beta-cristobalite silica in I-42d, +2.4% (100) biaxial strain, out-of-plane dimension fixed
functional: DD-r2SCANH
calculated minimum vertical band gap: 10.36 eV
experiment: unstrained SiO2 (P42/mnm): optical gap 8.75 eV (single crystal, 290 K, optical absorption threshold)

PbVNO₂ in P4/mmm, at the lattice parameters of PbTaNO₂
functional: DFT (r2SCAN)
mean distance to the closest neighbouring atom: 2.188 angstrom
V-site bond length averaged over the 6 nearest neighbours: 2.029 angstrom

AlBiS in Cmc2₁, -2% equibiaxial strain in (001)
functional: vdW-DF
remark: doubtful
strain energy per atom: 5.920 meV per atom

Pb₄Zn₂Se₃Te₃ in C2/m, at a pressure of 6 GPa
functional: SevenNet-0 (machine-learned potential)
volume per atom: 26.0 A^3/atom

Ru3Co4Ni in Pm
functional: MACE-MPA-0 (machine-learned potential)
compression modulus: 228 GPa

Sc4Te3S4 in C2/m
functional: hybrid DFT (HSE06)
D_calc: 4.411 g/cc
mean distance to the closest neighbouring atom: 2.615 angstrom
lattice parameter along the a axis: 6.375 angstrom
b-axis lattice constant: 13.21 angstrom
c-axis lattice parameter: 6.372 angstrom
angle between the a and c axes of the conventional cell: 104.3 °

Mo2WPt6Cu3 in Cmmm
functional: HISS
density of states within about 0.4 eV of the Fermi energy: 0.383 states/eV per atom

Bi2FeAlO6 in P4/mmm
functional: MACE-MPA-0 (machine-learned potential)
c44: 96.86 GPa
Poisson's ratio ν_H in the Hill approximation: 0.230
longitudinal wave speed c_L in a polycrystal: 5.432 km/s
S-wave velocity of the polycrystalline material: 3.217 km/s
Debye temperature from elastic wave velocities: 468.9 K

InGa₃Al₃As₇ in R3m, -0.75% equibiaxial strain in (0001)
functional: r2SCAN+D4
volume per atom: 23.1 A^3/atom

LaOs4As12 in Im-3, at 3 GPa
functional: DFT-LDA
calculated VBM–CBM gap: 0.00 eV
experiment: LaOs4As12 (filled skutterudite, Im-3) at ambient pressure: band gap 0 eV (a metal, no gap)

Y₂W in I4/mmm
functional: DFT (PBEsol)
volume per atom: 25.3 A^3/atom

MnNi2In3 in P4/mmm, at 1.5 GPa
functional: PBEsol+DMFT
calculated VBM–CBM gap: 0.00 eV

Ir₇In in Fm-3m
functional: DFT (PBEsol)
wavenumber of the lowest-lying optical phonon at the Brillouin zone centre (negative if imaginary): 85.56 cm-1

Al₂PoTe₂ in Imm2
functional: DFT (r2SCAN)
S-wave velocity of the polycrystalline material: 1.747 km/s
Debye temperature from elastic wave velocities: 178.9 K

La₂MnO₄ in I4/mmm
functional: DFT (PBEsol)
enthalpy of formation: -2.85 eV/atom

beta-oxygen (O), +2% equibiaxial strain in (0001)
functional: DFT-LDA
magnetization M: 1.00 μ_B/atom

BaSrMgS₂I₂ in I4mm
functional: DFT (PBEsol)
volume per atom: 29.6 A^3/atom

Sc2OsAu in P4/mmm
functional: DFT (PBEsol)
c13: 113.0 GPa
c33: 162.5 GPa
c44: 67.12 GPa
Poisson's ratio ν_H in the Hill approximation: 0.322
longitudinal wave speed c_L in a polycrystal: 4.356 km/s
S-wave velocity of the polycrystalline material: 2.232 km/s

Fe₆Cu₃PdNi₂ in P4/mmm
functional: DFT (PBEsol)
S-wave velocity of the polycrystalline material: 3.116 km/s
Debye temperature from elastic wave velocities: 459.6 K

C₂BiO₃ in C2/m
functional: DFT-LDA
remark: doubtful: it includes the strain energy of another functional's geometry
enthalpy of formation: -1.01 eV/atom

Nb₃Pt₂ in I4/mmm
functional: DFT (PBEsol)
density of states within about 0.2 eV of the Fermi energy: 0.797 states/eV per atom
G_Hill: 69.52 GPa
Hill Young's modulus E_H: 188.8 GPa
c11: 275.5 GPa
c12: 217.5 GPa
c13: 164.9 GPa

CoNi₂Sn₃ in P-3m1
functional: hybrid DFT (HSE06)
remark: doubtful: it relaxed to a cell whose proportions differ from the given one's by over 8%
density of states within about 0.2 eV of the Fermi energy: 0.258 states/eV per atom
G_Hill: 28.74 GPa
Hill Young's modulus E_H: 79.49 GPa
c11: 202.6 GPa
c12: 129.6 GPa
c13: 101.6 GPa

SnGe in C2/m, -3.6% (010) biaxial strain, out-of-plane dimension fixed
functional: DFT (r2SCAN)
density of states within about 0.2 eV of the Fermi energy: 0.357 states/eV per atom

CrCo₂PdN in P4/mmm
functional: DFT-LDA
remark: doubtful
MCA energy (positive for easy-axis anisotropy): 0.055 meV per atom
K_MCA (> 0 for an easy axis): 0.855 MJ/m³
local orbital moment on the most magnetic species: 0.036 μB